NaCl-type ThS; PET-OMATPES (a learned potential that was trained on r2SCAN), at its own relaxed structure and not DFT's; formation energy -2.04 eV per atom [measured: formation enthalpy -94.5 kcal/mol (single crystal, 298 K)]
orthorhombic Ru2Si3 (Pbcn, orthorhombic); vdW-DF-cx; lattice constant a 11.063 angstrom; unit-cell parameter b 8.964 angstrom; length of lattice vector c 5.536 angstrom [measured: a = 10.991, b = 8.905, c = 5.495 Å (diffraction, on the paper's own axes)]
rock-salt LiCl (Fm-3m, cubic); HSE06 (remark: of the electrons alone, at long wavelengths); refractive index (RI) 1.68; Δn 0.000 [measured: refractive index 1.66 (rocksalt, single crystal)]
C14 ScMn2; r2SCANh; formation energy -0.06 eV per atom